First-principles data

crystal & symmetry & system & functional & remark & result & experiment \\
\hline
yttrium bismuth oxide (YBiO4) & I4_1/amd, tetragonal & fixed YVO4 cell & hybrid DFT (HSE06) & - & calculated lowest direct bandgap 2.699 eV & - \\
potassium barium platinum oxide (K2BaPtO4) & I-4m2, tetragonal & - & BEEF-vdW & - & R(589 nm) 8.699 %; index of refraction at 589 nm 1.637; imaginary refractive index (589 nm) 0.467; index of refraction at 193 nm 2.176; imaginary refractive index (193 nm) 1.479 & - \\
Gd2CN2O2 & P-3m1, trigonal & (0001) in-plane biaxial strain of +0.75% & PBEsol+SOC & - & reciprocal of the direction-averaged inverse hole effective mass 2.832 mₑ; maximum site-projected spin moment 6.738 Bohr magnetons; maximum absolute site-resolved orbital moment m_orb 0.015 Bohr magnetons & - \\
InGaTeS & Pm & Pm order with 0% unlike pairs & DFT (LDA) & - & calculated band gap 0.47 eV & - \\
Sc4RuCu2Zn & R-3m & - & DFT (r2SCAN) & - & mean density of states in a window of roughly ±0.2 eV centred on EF 0.633 states/eV per atom & - \\
Li3NbS2Se2 & Cmm2, orthorhombic & (100) in-plane biaxial strain of -0.8% & SCAN & - & calculated lowest direct bandgap 3.067 eV & - \\
copper aluminum sulfide (CuAlS2) & Pmn2_1, orthorhombic & - & DFT (PBEsol) & - & volume per atom 18.2 Å³ per atom & CuAlS2 (I-42d): volume = 18.57 Å³/atom (diffraction) \\
C4H8N2O2Se & P-1, triclinic & [010] axis strained uniaxially by +3% & HSE06+D3 & - & lattice parameter along the a axis 5.870 Å; unit-cell parameter b 7.335 Å; length of lattice vector c 8.638 Å; ρ_calc 1.902 g/cm^3; avg. NN distance rNN 1.168 Å; d_min(Se–first shell) 1.890 Å & - \\
Re2GaC & P63/mmc & - & rev-vdW-DF2 & - & calculated band gap 0.00 eV & - \\
lanthanum aluminum silicide (La2AlSi) & Amm2, orthorhombic & -4.5% biaxial strain parallel to (010), zero out-of-plane strain & optB88-vdW & - & mean density of states in a window of roughly ±0.2 eV centred on EF 0.696 states/eV per atom; elastic strain energy 50.25 meV atom⁻¹; mean in-plane stress σ∥ (positive = tensile) -7.129 GPa & - \\
ZnGeF6 & P-31c, trigonal & - & DD-RSH-CAM & - & calculated lowest direct bandgap 11.45 eV & - \\
indium tin selenide (In4SnSe8) & R3m, rhombohedral & [1-100] axis strained uniaxially by +3% & hybrid DFT (HSE06) & - & calculated lowest direct bandgap 0.415 eV & - \\
lead zirconium titanium nitride (Pb2ZrTiN4) & P4mm, tetragonal & - & hybrid DFT (HSE06) & - & calculated lowest direct bandgap 1.170 eV; reciprocal of the direction-averaged inverse hole effective mass 0.323 mₑ & - \\
Ti-Re-Co compound TiReCo4 & F-43m, cubic & fixed TiMnCo4 cell & DFT (PBEsol) & - & calculated band gap 0.00 eV & - \\
Ag-Au-Al compound Ag4Au4Al & Cm, monoclinic & (001) in-plane biaxial strain of -1% & PET-MAD-S 1.6 (machine-learned potential) & - & volume per atom 17.2 Å³ per atom & - \\
sodium calcium cobalt hydride (NaCaCoH6) & F-43m, cubic & - & PBEsol+DMFT & - & maximum dynamically screened moment of a d shell in the paramagnetic state 0.037 Bohr magnetons; largest unscreened (instantaneous) d-shell local moment 1.182 Bohr magnetons & - \\
Sc2SbTe & Pmmn, orthorhombic & - & DFT (r2SCAN) & - & mean density of states in a window of roughly ±0.2 eV centred on EF 0.460 states/eV per atom; shear modulus (VRH average) 42.20 GPa; polycrystalline Young's modulus (Hill) 104.8 GPa; ν_VRH 0.242; longitudinal sound velocity vl (polycrystalline) 4.780 km/s; vt (polycrystal) 2.789 km/s & - \\
MoW3S7Te & P3m1, trigonal & - & GFN1-xTB (tight binding) & doubtful: it relaxed to a cell whose proportions differ from the given one's by over 8% & reciprocal of the direction-averaged inverse hole effective mass 1.086 mₑ; shear modulus (VRH average) 38.87 GPa; polycrystalline Young's modulus (Hill) 97.46 GPa; stiffness matrix element C11 200.1 GPa; stiffness matrix element C12 27.63 GPa & - \\
V-Sn compound V7Sn & I4/mmm, tetragonal & - & PBEsol+SOC & - & mean density of states in a window of roughly ±0.2 eV centred on EF 1.307 states/eV per atom & - \\
TaCoNi2 & Amm2 & -1.5% biaxial strain in the (001) plane & CHGNet 0.3.0 (machine-learned potential) & - & elastic strain energy 2.355 meV atom⁻¹; mean in-plane stress σ∥ (positive = tensile) -2.101 GPa & - \\
Fe-Pd-Ni compound Fe6Pd5Ni & Immm, orthorhombic & - & r2SCAN+rVV10 & - & calculated band gap 0.00 eV & - \\
Ag4B4TeSSe6 & P1, triclinic & - & hybrid DFT (HSE06) & - & formation energy -0.14 eV atom⁻¹ & - \\
manganese zinc gallium oxide (MnZnGa4O8) & F-43m, cubic & (111) in-plane biaxial strain of +2% & HSE03 & - & magnetic moment per atom 0.36 μ_B/atom & - \\
Cs2Rb2KCuSb2 & R-3m & +2% biaxial strain in the (10-10) plane & DFT (PBEsol) & - & volume per atom 40.5 Å³ per atom & - \\